At the PBEsol level, C1 Ge1 Si6 Sn4 in Pm ((1+1) SL) shows a ΔEf of 0.2 eV/atom.

At the revPBE+D3(BJ) level, Ge1 Li1 Mg1 Na1 O4 in C2/m ((2+2) SL) shows an electron band mass of 0.39 m_0.

At the PBE level, In1 O2 Se2 Tl1 Y2 in Pmm2 ((1+1) SL) shows a mean nearest-neighbour (NN) distance of indium for a coordination number of 4 of 2.906 Å.

At the PBE level, LiScSeS in P-6m2 (3 + 3 superlattice) shows a direction-averaged hole mass mh (harmonic mean) of 0.717 m_0.

At the PBE level, Ni4Si3Ge in Pm shows a density of states within about 0.4 eV of the Fermi energy of 0.299 states/eV per atom.

According to PET-OMAD-S (machine-learned potential), PdRh in P4/mmm (1 + 1 superlattice) has a mean atomic volume of 14 Å3/atom.

At the r2SCAN+rVV10 level, ordered Zr₀.₅Ti₀.₅Se₂ in P3̄m1 (remark: doubtful: it includes the strain energy of another functional's geometry) shows a ΔEf of -1.4 eV/atom.

According to PBEsol, ordered InMg₀.₅Zn₀.₅SiN₃ in P1 ((2+2) SL) (remark: doubtful) has a direction-averaged hole mass mh (harmonic mean) of 2.091 m_0.

At the PBE level, Ti2SiGe in Pmmm shows a ΔEf of -0.5 eV/atom.

At the PBEsol level, Cs₂AgAuO₂ (cesium silver gold oxide) in Amm2 ((2+2) SL) shows an electron band mass of 1.03 m_0.

According to HSE03, a free-standing 2D crystal of Bi1 Sb1 Se1 Te2 (parallel bilayer, Te-on-Sb stacking) (remark: doubtful) has an ionisation energy of 5.2 eV.

According to LDA, C3 Hf1 Si2 in P6₃mc has a direction-averaged hole mass mh (harmonic mean) of 0.428 m_0.

According to MACE-MPA-0 (machine-learned potential), ordered MgSn₀.₅Si₀.₅O₃ in R3 has a Hill shear modulus of 109.1 GPa, a Young's modulus (Voigt–Reuss–Hill average) of 275.0 GPa, an elastic constant C11 of 352.6 GPa, an elastic constant C12 of 123.0 GPa, an elastic constant C13 of 116.0 GPa and an elastic constant C33 of 308.9 GPa.

According to PBE, ordered Na₀.₅Li₀.₅NbO₃ in R3 ((1+1) SL) has a mean atomic volume of 12 Å3/atom.

According to PBE, a free-standing 2D crystal of Hf1 Se1 Te1 (parallel bilayer, Te-on-Se stacking) has a density of states within about 0.2 eV of the Fermi energy of 0.199 states/eV per atom.

According to PBE, ordered Sn₀.₂₅Ge₀.₇₅ in Pmn2₁ has a ΔEf of 0.0 eV/atom.

According to vdW-DF-cx, a free-standing 2D crystal of As1 Sb1 Se2 Te1 (two monolayers stacked with a 180° twist, selenium above tellurium) (remark: doubtful: the k-points may have missed a band edge, or a crossing of bands) has a calculated band gap Eg of 0.5 eV.

According to PBEsol, B1 Si2 Ti6 in P6̄2m has a density of states within about 0.4 eV of the Fermi energy of 0.718 states/eV per atom.

According to PBE, MnFeCo in I4mm (remark: doubtful) has a mean nearest-neighbour (NN) distance of cobalt for a coordination number of 12 of 2.481 Å.

According to PBE, Ti2TaNbRu4 in P4/mmm (1 + 1 superlattice) has a density of states within about 0.4 eV of the Fermi energy of 0.700 states/eV per atom.

According to PBEsol, C2 Fe1 Mn1 O6 in R32 ((2+2) SL) (remark: not the ground state) has a volumetric mass density of 3.932 g/cm3, an average nearest-neighbor distance ⟨dNN⟩ of 1.461 Å, a unit-cell parameter a of 4.715 Å, a lattice parameter c of 30.37 Å, a mean nearest-neighbour (NN) distance of iron for a coordination number of 6 of 2.116 Å and a mean nearest-neighbour (NN) distance of manganese for a coordination number of 6 of 2.170 Å.

At the PW91 level, a free-standing 2D crystal of Bi1 Sb1 Sn1 Te4 (parallel-stacked bilayer with Te directly above non-interfacial Te) shows an ionisation energy of 4.9 eV.

At the WC level, LaCeBr₆ (lanthanum cerium bromide) in P6̄ shows a largest atomic spin magnetic moment of 0.999 Bohr magnetons.

In experiments on InP (P63mc), the electron mass is 0.078 m_e (nanostructure, along c, magneto-photoluminescence up to 29 T). According to LDA, wurtzite InP in P6₃mc has an electron band mass of 0.05 m_0.

According to PBE, HfZrCoP (hafnium zirconium cobalt phosphide) in Pm ((1+1) SL) has a mean nearest-neighbour (NN) distance of zirconium for a coordination number of 7 of 2.737 Å and a mean nearest-neighbour (NN) distance of hafnium for a coordination number of 7 of 2.735 Å.

According to PET-MAD-S 1.6 (machine-learned potential), Li2TaNbN2Cl2 in P-6m2 (1 + 1 superlattice) has a mean atomic volume of 13 Å3/atom.

At the PET-MAD-S 1.6 (machine-learned potential) level, ordered Hf₀.₅Ti₀.₅TaN₂ in Pmm2 ((2+2) SL) shows a ΔEf of -1.6 eV/atom.

According to LDA, intermetallic Be₄CuCd in F4̄3m has a calculated band gap Eg of 0.0 eV.

At the r²SCAN level, Pt4S3Se4Te in P3m1 shows a calculated band gap Eg of 0.0 eV.

At the PW91 level, ordered Ba₀.₅Sr₀.₅MoO₃ in P4/mmm shows a density of states within about 0.4 eV of the Fermi energy of 0.378 states/eV per atom.

According to PBE+D3(BJ), a sheet of InGaSeTe (two layers, turned 180°, Se over In) has a unit-cell parameter a of 4.037 Å, an average nearest-neighbor distance ⟨dNN⟩ of 2.638 Å, a thickness d from the bottommost to the topmost atom of 13.67 Å and a center-to-center interlayer distance of 8.420 Å.

According to HSE06@PBE, ordered CsSn₀.₅Ge₀.₅I₂Br in Pmmm ((2+2) SL) has a calculated band gap Eg of 1.6 eV.